- Sc6HfIn [P4/mmm]: DFT (r2SCAN) density of states at the Fermi energy including spin-orbit interaction 0.92 per eV per atom
- trigonal BiScWO6 [P-31c, #163]: DFT (r2SCAN) bulk elastic modulus 142 GPa
- Pm2Hf2O7 pyrochlore: DFT (r2SCAN) dNN(Hf–O) 2.08 Å, dNN(Pm–O) 2.30 Å
- NiAu6Zn12 [R-3m]: DFT (r2SCAN) atomic volume 15.8 Å³ per atom
- triclinic C22H30O4S2Si2 [P-1, #2]: r²SCAN+rVV10 elastic stiffness constant C44 4.7 GPa, elastic stiffness constant C55 4.1 GPa, elastic stiffness constant C66 8.2 GPa, elastic stiffness constant C14 3.6 GPa, elastic stiffness constant C15 -1.7 GPa, elastic stiffness constant C16 -6.8 GPa
- triclinic C14H10N4O6Zn [P-1, #2]: r²SCAN+rVV10 hole mass along an axis tilted 13° from [1−10] 29 mₑ
- orthorhombic Ni2As [Cmc2_1, #36]: DFT (r2SCAN) atomic volume 12.2 Å³ per atom
- orthorhombic Y3RhPt2ZnSn2 [Amm2, #38]: DFT (r2SCAN) dNN(Rh–Zn) 2.70 Å, dNN(Rh–Sn) 2.71 Å, dNN(Pt–Zn) 2.82 Å, dNN(Y–Pt) 2.94 Å
- monoclinic K6Cl5F [C2/m, #12]: r²SCAN+rVV10 mean Bader effective charge QB of K 0.85 e, mean Bader effective charge QB of Cl -0.84 e, mean Bader effective charge QB of F -0.89 e
- CdCl2-type nickel chloride: r²SCAN+U+rVV10 shear elastic modulus 18.1 GPa, E-modulus 45.5 GPa, Poisson's ratio σ 0.26, crystallographic density Dx 3.60 g cm⁻³, bulk modulus of elasticity 24.8 GPa, elastic anisotropy (universal index) 4.6 [observed: density = 3.51 g/cm³ (hexagonal), bulk modulus = 25.3 GPa]
- monoclinic Na2LiBN2 [C2/m, #12]: DFT (r2SCAN) me* 0.52 mₑ
- cubic Sr4Ta3VO12 [Im-3m, #229]: r²SCAN+U L* value 40, colour parameter a* 22, b* coordinate in CIELAB colour space 27, C* value in CIELAB color space 35
- tetragonal FeCu3 [P4/mmm, #123]: DFT (r2SCAN) free-carrier plasma energy without interband screening 5.51 eV, minimum Drude plasma frequency over polarization directions 4.60 eV, lowest-energy plasmon 11.15 eV, −ε′/ε″ (633 nm) 0.66, solar-weighted absorptance of an optically thick sample 28 %, visible light transmittance of a 10 nm film 25 %
- orthorhombic lead(II) oxide (PbO) [Aem2, #39]: r²SCAN+rVV10 calculated SOC-corrected minimum direct gap 2.10 eV [observed: PbO (P4/nmm): smallest direct gap = 2.84 eV (300 K, optical absorption)]
- orthorhombic K2PdVSe4 [Fddd, #70]: r²SCAN+rVV10 bulk resistivity times mean free path along the axis where the product is largest 86.8 ×10⁻¹⁶ Ω m²
- monoclinic CsK2(CO3)2 [C2/m, #12]: DFT (r2SCAN) E_form -1.72 eV/atom